PET-MAD-S 1.6 (machine-learned potential) gives Al2 As3 In2 Sb1 [Pmm2] a volume of 27.1 Å³/atom.
PBE+D3(BJ) gives Sb2Se2Te [Cm] a volume of 27.9 Å³/atom. In experiments on Sb2Se2Te (R3m), the volume is 28.79 Å³/atom (diffraction).
PBE+D3(BJ) predicts that calcium cadmium zinc bromide (CaCdZn2Br8) [P-1] has a volume of 27.7 Å³/atom.
rigid-ion Morse (force field) predicts that Ge1 O16 Si6 Sn1 [C2/m] has a volume of 8.9 Å³/atom.
DFT-PBE predicts that geikielite (MgTiO3) [R-3] has a volume of 10.5 Å³/atom. As measured, MgTiO3 (R-3) has a volume of 10.25 Å³/atom (diffraction).
DFT-PBEsol predicts that bcc tungsten has a volume of 15.7 Å³/atom. Measurements on it find a volume of 15.85 Å³/atom (298 K, diffraction).
PET-MAD-S 1.6 (machine-learned potential) gives scandium aluminum nitride (ScAlN2) [P3m1] a volume of 12.4 Å³/atom.
r2SCAN+D3(BJ)-ATM gives aluminum indium arsenide (Al3InAs4) [P-43m] a volume of 23.9 Å³/atom.
DFT (LDA) predicts that gallium aluminum phosphide (GaAlP2) [P3m1] has a volume of 19.9 Å³/atom.
PET-MAD-S 1.6 (machine-learned potential) predicts that the W-Co-Al compound WCoAl [P3112] has a volume of 13.4 Å³/atom.
MACE-MPA-0 (machine-learned potential) gives Pd2 Se3 Te1 [P21] a volume of 21.6 Å³/atom.
DFT-PBEsol gives F12 Mg1 Rb4 Sr1 Zn2 [I4/mmm] a volume of 15.2 Å³/atom.
SevenNet-0 (machine-learned potential) predicts that cesium gallium selenide (CsGaSe3) [P21/c] has a volume of 35.4 Å³/atom. In experiments on it, the volume is 32.34 Å³/atom (diffraction).
RPBE predicts that tetragonal barium titanium oxide [P4mm] has a volume of 14.0 Å³/atom. As measured, it has a volume of 12.85 Å³/atom (diffraction).
DFT-PBE predicts that Ga2Al2SiGeO10 [P1] has a volume of 12.0 Å³/atom.
DFT (r2SCAN) predicts that calcium chloride [Fm-3m] has a volume of 25.1 Å³/atom. As measured, CaCl2 (Pnnm) has a volume of 28.09 Å³/atom (diffraction).
rigid-ion Morse (force field) gives Ge1 O4 Sn1 [Pmn21] a volume of 10.6 Å³/atom.
DFT-PBEsol predicts that Cd2 Se1 Te1 [P3m1] has a volume of 31.2 Å³/atom.
DFT-PBEsol gives the Pd-Ni compound PdNi [R-3m] a volume of 12.8 Å³/atom.
DFT (LDA) gives zinc-blende aluminum arsenide a volume of 22.4 Å³/atom. Experiment gives AlAs (F-43m) a volume of 22.67 Å³/atom (diffraction).
GFN1-xTB (tight binding) gives molybdenum tungsten selenide (MoWSe6) [P4cc] a volume of 26.3 Å³/atom.
PET-OMat-S (machine-learned potential) gives platinum nickel silicide (PtNiSi2) [Pmn21] a volume of 13.8 Å³/atom.
PET-MAD-S 1.6 (machine-learned potential) predicts that the Mg-Al-In compound Mg4AlIn3 [R-3m] has a volume of 21.8 Å³/atom.
DFT-PBEsol predicts that Al2 In1 O8 Sc1 Zn2 [C2/m] has a volume of 10.8 Å³/atom.